## trigonal K₂BaMgP₂O₈ (space group P3̄m1), (0001) plane strained biaxially by -0.5%
r2SCAN results
strain energy: 0.655 meV/atom
mean in-plane stress (negative in compression): -1.193 GPa

## trigonal Sc₂MnGeTe₅ (space group P3m1)
HSE03 results
maximum spin magnetic moment on a single atom: 4.444 Bohr magnetons

## tetragonal ordered Hg₀.₅Zn₀.₅Al₃ (space group P4/mmm)
PET-OMat-S (machine-learned potential) results
remark: without LO-TO splitting
maximum zone-center phonon frequency (no LO-TO splitting): 265 cm⁻¹

## orthorhombic Fe₄CoPdNi₂ (space group Amm2), (001) plane strained biaxially by +3%
EAM (force field) results
strain energy: 11.98 meV/atom
mean in-plane stress (negative in compression): 5.087 GPa

## rhombohedral WS₂, (0001) plane strained biaxially by -4.5%
GFN1-xTB (tight binding) results
V/N: 15.7 Å³ per atom
experiment: unstrained WS2 (R3m): volume 17.74 Å³/atom (diffraction)

## tetragonal ordered Cd₀.₂₅Zn₀.₇₅Te (space group P4̄m2)
PBEsol0 results
theoretical band-gap energy: 2.67 eV

## triclinic In₂Ga₄ScAlO₁₂ (space group P1)
PBEsol results
V/N: 11.2 Å³ per atom

## orthorhombic In₂GaSb₂As (space group Imm2)
LDA results
remark: doubtful
G_H: 25.62 GPa
Hill-averaged Young's modulus: 66.15 GPa
Poisson's ratio (Hill): 0.291
estimated Vickers hardness (empirical correlation): 3.868 GPa
longitudinal sound speed in the polycrystalline material: 3.904 km/s
shear sound speed (polycrystalline): 2.119 km/s

## trigonal ordered Sn₀.₂₅Si₀.₂₅Ge₀.₅ (space group P3m1), uniaxial strain ε = -2.4% along [112̄0]
PET-MAD-S 1.6+D3(BJ) (machine-learned potential) results
strain energy: 4.066 meV/atom
tension-positive uniaxial stress: -2.219 GPa

## PbFCl-type LaOI
PET-OMat-S+D3(BJ) (machine-learned potential) results
remark: doubtful: it relaxed to a cell whose proportions differ from the given one's by over 8%
G_H: 21.06 GPa
Hill-averaged Young's modulus: 51.33 GPa
second-order elastic constant C11: 103.9 GPa
second-order elastic constant C12: 26.20 GPa
second-order elastic constant C13: 15.77 GPa
second-order elastic constant C33: 23.27 GPa

## hexagonal La₂Mn₂I (space group P6̄m2)
PBEsol results
V/N: 24.4 Å³ per atom

## 1T-TaSe₂ (space group P3̄m1)
LDA results
lowest optical-branch frequency at the BZ center (negative for an imaginary mode): 159.9 cm⁻¹